At the PBE0@PBE level, 2H-WSe2 (space group P63/mmc) (+1.5% biaxial strain in the (0001) plane) shows a calculated E_gap of 1.9 eV. Experiment gives unstrained WSe2 (2H, P63/mmc) a band gap of 1.2 eV (bulk, indirect).

At the PBEsol level, Ge3Si (space group P-4m2) shows a calculated E_gap of 0.2 eV.

At the RPBE level, LaRe3Si2 (space group P6/mmm) shows a calculated E_gap of 0.0 eV.

According to PBEsol, AgAuPt2 (space group Pmm2, #25) has a calculated E_gap of 0.0 eV.

According to PBE, LiNb2O5 (space group Cmmm, #65) (+1.5% uniaxial strain along [010]) has a calculated E_gap of 0.0 eV.

At the SCAN level, a two-dimensional crystal of Pt3SSe4Te (+1.6% uniaxial strain along a shortest lattice vector, other dimensions held) shows a calculated E_gap of 1.5 eV.

At the PBEsol level, SSiSr3 (space group P3m1, #156) (at 2 GPa) shows a calculated E_gap of 0.5 eV.

According to PBE, LiMn2S4 (space group Fd-3m, #227) (-1.5% uniaxial strain along [110]) has a calculated E_gap of 0.0 eV.

At the revTPSS level, OsSSb (space group P2_1/c, #14) (+1.5% uniaxial strain along [100]) shows a calculated E_gap of 1.2 eV. Measurements on unstrained OsSSb (P21/c) find a band gap of 1.2 eV (powder, 300 K, handbook value).

At the GW (G0W0 from PBE) level, SSe3W2 (space group P3m1, #156) (remark: doubtful: the k-points may have missed a band edge, or a crossing of bands) shows a calculated E_gap of 1.3 eV.

At the SCAN level, body-centered tetragonal OZn shows a calculated E_gap of 1.1 eV. When OZn (wurtzite, P63mc) is measured, the band gap is 3.2 eV.

According to PBE0, Au6BrClCr2O8 (space group P4mm, #99) has a calculated E_gap of 0.0 eV.

At the PW91 level, alpha-RuP4 (space group P21/c) shows a calculated E_gap of 0.8 eV. When it is measured, the band gap is 0.38 eV (r, CdP4 type, powder, 300 to 500 K, thermal gap, twice the resistivity activation energy, resistivity vs temperature).

According to B3PW91, Ge2Si (space group C2/m, #12) (+1% biaxial strain in the (001) plane) has a calculated E_gap of 1.3 eV.

According to PBEsol, HfN7Ta2W4 (space group C2/m, #12) has a calculated E_gap of 0.0 eV.

According to PBEsol, CaMnBi2 (space group P4/nmm) (+3% shear strain between [110] and [001]) (remark: not the ground state) has a calculated E_gap of 0.0 eV. As measured, unstrained CaMnBi2 (P4/nmm) has a band gap of 0 eV (a metal, no gap).

At the HSE06 level, Ba3O9Ti2Zr (space group Pmm2, #25) (+2% uniaxial strain along [001]) shows a calculated E_gap of 3.7 eV.

According to PBE, FeGa4 (space group Im-3m, #229) (remark: doubtful) has a calculated E_gap of 0.0 eV.

According to PBE+D3(BJ), Hf3Se8Te2V2 (space group P3m1, #156) (+0.75% uniaxial strain along [1-100]) has a calculated E_gap of 0.0 eV.

At the optB88-vdW level, BiMgReSb (space group I4/mmm, #139) shows a calculated E_gap of 0.0 eV.

At the HSE06@PBE level, Zn2InAl3O8 (space group Cm) shows a calculated E_gap of 4.1 eV.

According to HSE06, AlAsB2Sb2 (space group P3m1, #156) has a calculated E_gap of 1.2 eV.

At the SCAN level, Si2GeSn (space group P3m1) (+2.4% biaxial strain in the (10-10) plane, other dimensions held) shows a calculated E_gap of 0.0 eV.

At the HSE06@PBE level, Al5AsP4 (space group I-4, #82) (-3% biaxial strain in the (001) plane, other dimensions held) shows a calculated E_gap of 2.0 eV.